Simulation summary

| formula | symmetry | case | functional | remark | result | experimental value |
|---|---|---|---|---|---|---|
| ordered Ba₀.₂Sr₀.₈O | C2/m | - | PET-MAD-S 1.6 (machine-learned potential) | without LO-TO splitting | top optical phonon 416 cm⁻¹ | - |
| Hf3PdCu2Zn3 | P-62m | - | WC | doubtful: it includes the strain energy of another functional's geometry | energy of formation -0.33 eV per atom | - |
| CdAl₂Te₄ | P4̄2m | - | PET-OMAD-S (machine-learned potential) | - | lowest optical phonon at the zone centre (negative if imaginary) 45.11 cm⁻¹ | - |
| NiAg₅In₄ | C2/m | (001) plane strained biaxially by +2.4% | HSEsol | - | volume 20.4 Å³ per atom | - |
| NbAs | I4₁md | - | PBEsol | - | volume 17.1 Å³ per atom | volume 17.39 Å³/atom (diffraction) |
| W₂Fe₃As | P6₃/mmc | same cell size and shape as W₂Fe₃P | PBEsol+DMFT | - | largest lasting moment of a d shell in the paramagnet 0.517 μB; largest instantaneous moment of a d shell 1.791 μB; mass enhancement of the quasiparticles 1.559 | - |
| Ni₃AuSn₂ | P3m1 | - | MACE-MPA-0 (machine-learned potential) | - | bulk modulus 105 GPa | - |
| ZrFeCoGa | F4̄3m | - | PET-OMat-S (machine-learned potential) | - | lowest optical phonon at the zone centre (negative if imaginary) 195.1 cm⁻¹ | - |